Ba₂ZrTiO₆ [P4/mmm, #123] was studied in HSE03, where its computed band-gap energy equals 3.55 eV. In the lab, Ba2ZrTiO6 (alloy, Pm-3m) shows a band gap of 3.3 eV (diffuse reflectance).

Within DFT-PBEsol, CsTlTiF₆ [P3m1, #156] (-3% [112̄0] uniaxial strain) is found to have a volume of 17.7 Å3/atom.

Within DFT-PBEsol, ordered Na₀.₇₅Li₀.₂₅S [P3̄m1, #164] is found to have a formation energy from the elements of -0.84 eV per atom.

Within DFT-PBEsol, CaPbZr₂O₆ [Amm2, #38] is found to have a harmonic mean of the directional hole effective masses of 0.687 m0, a polycrystalline shear modulus in the Voigt-Reuss-Hill approximation of 59.63 GPa, a Hill-averaged Young's modulus of 153.8 GPa, a Voigt-Reuss-Hill Poisson ratio ν_VRH of 0.290 and a polycrystalline longitudinal sound velocity of 5.633 km s⁻¹.

LiGaCl4 [C2/m] (-3% uniaxial strain along [010]) was studied in PBE+D3(BJ), where its maximum distance from Ga to its first-shell neighbors equals 2.434 Å and its mean transverse normal strain equals 0.683 %.

La2Sc2GeSi [I4mm] was studied in DFT-r2SCAN, where its density of states within about 0.2 eV of the Fermi energy equals 1.122 states/eV per atom.

Within DFT-PBEsol, Ca3Zn4Sb4 [Immm] is found to have a volume of 23.7 Å3/atom.

zinc-blende aluminium phosphide was studied in DFT-PBE, where its one-third of the trace of the high-frequency dielectric tensor equals 8.130, its isotropically averaged refractive index n(λ → ∞) equals 2.851 and its optical anisotropy Δn (n_e − n_o) equals 0.000. In experiments on it, the electronic permittivity is 7.54 and the refractive index is 2.97 (at the band gap energy).

Within MACE-MPA-0 (machine-learned potential), MnFe₂Pt [P6̄m2, #187] is found to have a formation energy from the elements of 0.05 eV per atom.

NaLiClBr [R3m, #160] was studied in optB88-vdW, where its computed band-gap energy equals 4.49 eV.

mercury(II) hydride (HgH₂) [P4₂/mnm, #136] was studied in DFT (LDA), where its volume equals 13.4 Å3/atom.

Within MACE-MPA-0 (machine-learned potential), NdAl₂BO₆ [R32, #155] (remark: not the ground state) is found to have a lowest ω_opt(Γ) (< 0 if imaginary) of -71.32 cm-1.